Task: estimate the r²SCAN+rVV10 result for the Fe-Al compound FeAl (Imma) (+1% biaxial strain parallel to (001)).
Answer: D(E) averaged from about 0.2 eV below to about 0.2 eV above EF 0.535 states/eV per atom, average band velocity magnitude at EF 4.080 10⁵ m/s, spin polarization P close to the Fermi level -51.21 %, largest atomic spin magnetic moment 2.438 Bohr magnetons, energy difference ΔE with respect to the unstrained lattice 2.268 meV per atom and average in-plane normal stress (+ tensile, − compressive) 2.849 GPa
When unstrained FeAl (Pm-3m) is measured, the ordered moment is 0 μB (for Fe).

Q: What does HSE06 give for chromium tin oxide (CrSnO2) (P6_3/mmc) (+1.5% biaxial strain parallel to (11-20))?
A: The magnetic moment is 0.7 Bohr magnetons per atom.

Q: What does TASK give for the Ba-Sr-Sn compound BaSrSn (F-43m)?
A: The calculated VBM–CBM gap is 1.0 eV.

Task: estimate the r²SCAN result for CsAu3S2 (P-3m1).
Answer: E_form -0.6 eV atom⁻¹

Q: What does r²SCAN+D3(BJ) give for ZrSnPtTe6 (Cm) (remark: without LO-TO splitting)?
A: The top zone-centre optical mode is 226 cm-1.

Q: What does HISS give for Br3PSr3 (Pm-3m) (remark: without LO-TO splitting)?
A: The top zone-centre optical mode is 200 cm-1.

Q: What does GGA-PBEsol give for Pb3SeTe2 (Immm) (remark: without LO-TO splitting)?
A: The top zone-centre optical mode is 118 cm-1.

Task: estimate the GGA-PBEsol result for Cd2P4SiSn (I-4) (-1.2% biaxial strain parallel to (110)) (remark: without LO-TO splitting).
Answer: top zone-centre optical mode 467 cm-1

Task: estimate the PET-OMAD-S (machine-learned potential) result for AsBa4BiO (I4mm).
Answer: average volume per atom 35 Å³/atom

Task: estimate the HSE06 result for HRbS (P2_1/m).
Answer: density 2.412 g/cm³, average distance from each atom to its closest neighbor 1.925 angstrom, lattice constant a 4.637 angstrom, cell length b 5.157 angstrom, c lattice constant 6.952 angstrom and β (conventional cell) 100.9 deg

Q: What does r²SCAN give for cobalt germanide (CoGe2) (Pnnm) (remark: without LO-TO splitting)?
A: The top zone-centre optical mode is 302 cm-1.

Task: estimate the HSE06 result for zirconium sulfide (ZrS2) (P2_1/m).
Answer: calculated VBM–CBM gap 1.8 eV
Experimentally, ZrS2 (P-3m1) has a band gap of 1.82 eV.

Q: What does MS0 give for AsGa5NP3 (R3m)?
A: The calculated VBM–CBM gap is 0.0 eV.

Q: What does r²SCAN+D3(BJ)-ATM give for CsLi2O4RbZn2 (C222) ([001] axis strained uniaxially by -2%)?
A: The average volume per atom is 14 Å³/atom.

Task: estimate the optB88-vdW result for C5Hf3NV3 (P4/mmm) (remark: doubtful).
Answer: magnetic moment 0.1 Bohr magnetons per atom

Task: estimate the HSE06 result for AsBiSb2Y4 (Cmmm).
Answer: softest optical mode frequency at q = 0 (negative if unstable) 64.08 cm-1